First-principles data

NbZrCN (space group Pmm2); PET-OMat-S (machine-learned potential); polycrystalline shear modulus in the Voigt-Reuss-Hill approximation 130.2 GPa; Hill-averaged Young's modulus 331.5 GPa; Poisson's ratio (Voigt–Reuss–Hill average) 0.273; v_L (polycrystal) 7.509 km s⁻¹; polycrystalline shear wave velocity 4.197 km s⁻¹; Debye temperature from elastic wave velocities 611.0 K
Ba3BPO3 (space group P6_3/mmc); r²SCAN+D3(BJ); average electronic part of the relative permittivity 4.707; orientationally averaged refractive index in the long-wavelength limit 2.169
LaInO3 (space group R-3c); HSE06+BSE; n_BSE(589 nm) 2.190
Ba (space group Cmcm); GGA-PBEsol; volume 58.2 A^3/atom; vs experiment: Ba (Im-3m): volume = 62.50 Å³/atom (5 K, diffraction)